First-principles data

The (0 1 0) face of GaAl2Sb3 (No. 44) (19.6 Å film) was studied in r2SCAN meta-GGA, where its theoretical band gap equals 0.87 eV.
Within DFT (PBEsol), Heusler Ru2TiSn (No. 225) is found to have a theoretical band gap of 0.00 eV.
A thin film exposing the (110) face of InSb (about 11 Å thick) was studied in DFT (PBEsol), where its theoretical band gap equals 0.54 eV.
Within DFT (PBEsol), the (10-10) face of NiPt (No. 166) (5.4 Å film) is found to have a theoretical band gap of 0.00 eV. Experimentally, bulk Pt0.5Ni0.5 (alloy, disordered fcc, Fm-3m) has a band gap of 0 eV (a metal, no gap).
Within DFT (PBEsol), the (10-10) face of wurtzite CuCl (13.3 Å film) is found to have a theoretical band gap of 1.09 eV. Measurements on bulk CuCl (F-43m) find a band gap of 3.3 eV (approximate).
The (110) surface of zinc-blende AlAs (F-43m) (12.2 Å film) was studied in PBE0@PBE, where its theoretical band gap equals 2.31 eV. When bulk AlAs (zinc blende, F-43m) is measured, the band gap is 2.1 eV (photoresponse of surface barrier contact).
Within optB88-vdW, ScTaS6 (No. 6) is found to have a theoretical band gap of 0.00 eV.
Within DFT-LDA, the (11-20) face of CdHgSeTe (No. 156) (6.7 Å film) is found to have a theoretical band gap of 1.20 eV.
Within HSE06@PBE, a nanosheet of Hf2Zr2P4ICl3 (remark: doubtful: the step to a band edge, which was taken from another method's bands, may not hold here) is found to have a theoretical band gap of 1.96 eV.
The (0 0 1) face of CrB-type CaSi (7.7 Å film) was studied in revPBE+D3(BJ), where its theoretical band gap equals 0.00 eV.
Within DFT (PBEsol), the (1 0 0) face of GaAlWO6 (No. 113) (6.9 Å film) is found to have a theoretical band gap of 1.87 eV.
The (1 1 1) face of Sc3Al (No. 221) (12.6 Å film) was studied in DFT-LDA, where its theoretical band gap equals 0.00 eV.
Within DFT (PBE), AlInB4N6 (No. 8) is found to have a theoretical band gap of 0.00 eV.
Ge2Bi2S2Te3 (Cm) was studied in DFT-LDA (remark: doubtful: the gap is so narrow that the bands may be crossed or inverted), where its theoretical band gap equals 0.12 eV.
Within DFT-LDA, a nanosheet of α-SnO (No. 129) (1 layer) is found to have a theoretical band gap of 2.98 eV. Experiment gives SnO (P4/nmm) an optical gap of 4.2 eV (nanostructure, 1 layer, electron energy-loss onset).
Within PBE+rVV10L, the (1 0 0) face of RuCuAl4 (No. 129) (8.3 Å film) is found to have a theoretical band gap of 0.00 eV.
The (1 0 0) face of WTiO4 (No. 44) (8.0 Å film) was studied in r2SCAN meta-GGA, where its theoretical band gap equals 0.25 eV.
A (110) film of HgMgS2 (about 11 Å thick ({100} on the underlying cubic axes), with Be for the outermost Hg) was studied in DFT (PBE) (remark: doubtful: the gap is so narrow that the bands may be crossed or inverted), where its theoretical band gap equals 0.11 eV.
Sc3In2N5 (C2/m) was studied in r2SCAN meta-GGA, where its theoretical band gap equals 2.00 eV.
A thin film exposing the (11-20) face of NbN (about 9 Å thick, with In for the outermost Nb) was studied in DFT (PBE), where its theoretical band gap equals 0.00 eV.
Within PBE+D3(BJ), the (100) surface of InGaP2 (Pmn21) (6.0 Å film) is found to have a theoretical band gap of 0.66 eV. Measurements on InGaP2 (phase not stated) find a band gap of 1.83 eV (p-type).
A nanosheet of MoSSe was studied in HSE06@PBE, where its theoretical band gap equals 1.97 eV.
Within DFT (PBEsol), the (0 1 0) face of ordered Sc0.75Al0.25N (No. 12) (4.6 Å film) is found to have a theoretical band gap of 0.35 eV.
Within r2SCAN+SOC, the (10-10) face of MoNbAs2 (No. 164) (8.6 Å film) is found to have a theoretical band gap of 0.00 eV.
Within DFT (PBEsol), the (1 0 0) face of Li2CaSiO4 (No. 121) (7.6 Å film) is found to have a theoretical band gap of 3.71 eV.
Within PBE0, Na2SiO3 (No. 36) is found to have a theoretical band gap of 6.27 eV.
ordered CdTe0.375Se0.625 (No. 8) was studied in HSE03, where its theoretical band gap equals 1.09 eV.
The (11-20) surface of Mg3STe2 (P-3m1) (10.0 Å film) was studied in WC, where its theoretical band gap equals 0.44 eV.
Na2CdPb (No. 216) was studied in DFT (PBEsol), where its theoretical band gap equals 0.00 eV.
Within HSEsol, SnSb2Te4 (No. 166) is found to have a theoretical band gap of 0.24 eV.
Within HSE06 hybrid DFT, AlIn3P2As2 (No. 6) is found to have a theoretical band gap of 1.04 eV.
Within HSE06@PBE, the (11-20) face of CuPt-ordered GaP0.5As0.5 (4.0 Å film) is found to have a theoretical band gap of 2.44 eV. When bulk GaP0.5As0.5 (alloy, F-43m) is measured, the band gap is 2.05 eV.